r²SCAN gives a (100)-oriented surface of AuSi (space group Cmcm) a workfunction of 4.61 eV.
strained cells' stresses (r2SCAN) gives Mg2PbSiP4 (space group I-4) a P-wave modulus (AMSET input) of 107 GPa.
Boltzmann equation in r2SCAN+rVV10, with Hg's mass set to 112.4 gives HgGa2GeAs4 (space group I-42m) (temperature: 300, mass of: Hg, mass: 112.4) an off-diagonal share of the phonon thermal conductivity at 300 K from r2SCAN Boltzmann transport with one atomic species assigned a different mass of 1.47 %, a Γ_4ph/Γ_total of heat-carrying phonons at 300 K (r2SCAN, BTE, mass of one element changed) of 17.3 %, a κ-weighted median phonon MFP at 300 K with mass substitution on one element (Boltzmann transport, r2SCAN meta-GGA) of 93.5 nm, a lattice thermal conductivity along the a axis at 300 K from the Boltzmann transport equation in r2SCAN with the atomic mass of one element changed of 7.49 W/m·K, a κL along b at 300 K (r2SCAN, phonon BTE, modified mass for one element) of 7.49 W/m·K and a κL along c at 300 K (r2SCAN BTE, mass of one atomic species changed) of 6.77 W/m·K.
HSE06 gives LaGeSbO6 (space group P312) (temperature: 300) a lattice thermal conductivity along the c axis at 300 K (BTE, HSE06) of 7.64 W/m·K.
r²SCAN gives a (0001)-oriented surface of Y3ScO6 (space group R-3) a surface energy σ of 1.42 J m⁻².
r²SCAN predicts that a (010)-oriented surface of RhGeS (space group P21/c) has a workfunction of 4.85 eV.
HSE06 gives BaAgBiSe3 (space group Cmcm) an enthalpy of formation of -0.99 eV/atom.
r²SCAN predicts that a (12-2)-oriented surface of Pd3Ag6Au2 (space group P-1) has a workfunction of 4.72 eV.
G0W0 with spin-orbit coupling gives LiSrBi (space group Pnma) a theoretical energy gap of 0.97 eV.
r2SCAN+rVV10 predicts that BaSeO3 (barium selenite) (space group P21/m) has a magnetic moment of 0.00 μB/atom.
r²SCAN predicts that Pb4Bi (space group R-3m) has an enthalpy of formation of 0.05 eV/atom.
r2SCAN+rVV10 gives a (001)-oriented surface of SrLaMgTaO6 (space group Pc) a surface energy σ of 1.62 J m⁻².
r²SCAN predicts that Hf5GaSn3 (space group P63/mcm) has an atomic volume of 20.6 Å³ per atom.
PBEsol predicts that chalcopyrite magnesium germanium arsenide (compare: mixture) has a PBEsol equilibrium volume of 24.60 Å³ per atom and an E_f (PBEsol) of -0.233 eV/atom.
r²SCAN gives Ruddlesden-Popper Ba2ZrS4 an ε_elec from r2SCAN of 6.43.
r2SCAN, harmonic predicts that Pd2AsTe (space group P21/c) has a maximum phonon frequency (r2SCAN) of 197 1/cm, a lowest wavenumber of the cell-doubling phonons calculated with r2SCAN (negative if imaginary) of 24 1/cm, a r2SCAN ratio of the top to the bottom of the first phonon gap (1 if gapless) of 1, a square root of the one-axis MSD of tellurium atoms at 0 K calculated with the r²SCAN functional of 0.0384 Å, an average vibrational frequency of Te (r2SCAN) of 110 1/cm and a tellurium mean force constant ⟨F⟩ calculated with r2SCAN of 103 N/m.
HSE06 gives CaZn2O3 (space group Immm) a theoretical min. direct gap of 3.61 eV, a volumetric mass density of 5.24 g/cm3 and a formation energy ΔEcp relative to the most competing phases of 131 meV/atom.
r²SCAN predicts that Ho2IrCu (space group P21/m) has a B0 of 95 GPa.
r²SCAN predicts that LaRu2Si2 (space group I4/mmm) has a magnetic moment of 0.00 μB/atom.
Boltzmann equation in r2SCAN+rVV10, with Cl's mass set to 127 predicts that WSeCl3 (space group C2/m) (temperature: 300, mass of: Cl, mass: 127.0) (remark: relaxed again to an a axis 11% shorter than its try's) has an average lattice thermal conductivity at 300 K (BTE, r2SCAN) with the atomic mass of one element changed of 2.12 W/m·K, a lattice thermal conductivity along the most conductive direction at 300 K (BTE, r2SCAN, atomic mass of one element changed) of 5.06 W/m·K, a lattice thermal conductivity along the least conductive direction at 300 K (BTE, r2SCAN, one element's atomic mass modified) of 0.59 W/m·K, a lattice thermal conductivity anisotropy κ_max/κ_min at 300 K with one element's mass changed (BTE, r2SCAN) of 8.53, a κ_lat (avg., isotopically pure, 300 K, r2SCAN-BTE, mass of one element modified) of 2.18 W/m·K and a r²SCAN BTE mode-averaged phonon linewidth normalized by frequency at 300 K with mass substitution on one element of 1.56 %.
r²SCAN predicts that BaCu2Se2 (space group Pnma) has an atomic volume of 21.7 Å³ per atom. Experimentally, it has a volume of 21.75 Å³/atom (diffraction).
r2SCAN+U gives the (111) surface of Ca2MnSnO6 (space group P21/c) an IP of 6.45 eV.
r²SCAN predicts that RbZn(SO4)Cl (space group P21/c) has a volumetric mass density of 3.21 g/cm3, a formation energy ΔEcp relative to the most competing phases of -23 meV/atom and a cohesive energy of the solid of 4.01 eV/atom.
r2SCANh gives ZnSiO3 (zinc metasilicate) (space group Pbca) an ε(0) of 8.1.
r2SCAN+U predicts that ZnCoFe4O8 (space group R3m) (temperature: 300, grain: 50) has a Γ_4ph/Γ_total of heat-carrying phonons at 300 K (r2SCAN+U, BTE) of 4.8 %, a Λ50 (r2SCAN+U phonon BTE, 300 K) of 135.3 nm and a r2SCAN+U lattice thermal conductivity at 300 K for a grain size of 50 nm, normalized to the bulk value of 35.1 %.
HSE06+D3 predicts that Al2GeSe (space group I-42d) has a magnetic moment of 0.00 μB/atom.
r2SCAN+rVV10 predicts that HgGa4Sb4Te (space group Cm) has an enthalpy of formation of -0.19 eV/atom.
r²SCAN gives Ca6Mg2O (space group Fm-3m) an atomic volume of 29.8 Å³ per atom.
G0W0@r2SCAN predicts that TcRu2 (space group Cmcm) has an inelastic lifetime τ of 2 eV electrons in the G0W0 approximation of 7.5 fs, a G0W0 electron inelastic mean free path at 2 eV of 2.5 nm, a G0W0 electron inelastic mean free path at 5 eV of 2.01 nm, a G0W0 quasiparticle lifetime of holes 2 eV below the Fermi level of 7.0 fs and an inelastic mean free path (IMFP) of 2 eV holes from G₀W₀ of 2.4 nm.
r2SCAN+U gives CuVSbO6 (space group Pc) a theoretical energy gap of 0.74 eV.
r²SCAN gives YFeCo3B (space group P6/mmm) a volumetric mass density of 7.33 g/cm3, a formation energy ΔEcp relative to the most competing phases of 74 meV/atom, a cohesive energy of the solid of 5.10 eV/atom and an electronic DOS g(EF) of 0.68 per eV per atom.
Boltzmann equation in r2SCAN+rVV10 gives InSn2Br5 (space group I4/mcm) an average phonon linewidth-to-frequency ratio at 300 K from the Boltzmann transport equation with r2SCAN of 51.40 %.